First-principles data

With DFT (r2SCAN), we obtain for Nd$_{3}$N$_{2}$S [P-3m1, #164] a spectral width of the transparent region above the lowest plasmon frequency of 0.00 eV, a hyperbolic bandwidth of 0.57 eV, a CIELAB chroma of 17, a CIELAB lightness of 43, an a* value of 9 and a b* (yellowness/blueness) of -15. Calculations on SnTe$_{3}$O$_{8}$ [Ia-3, #206] with HSE06+D3 yield a V/N of 14.0 Å³ per atom. Measurements on it find a volume of 14.42 Å³/atom (diffraction).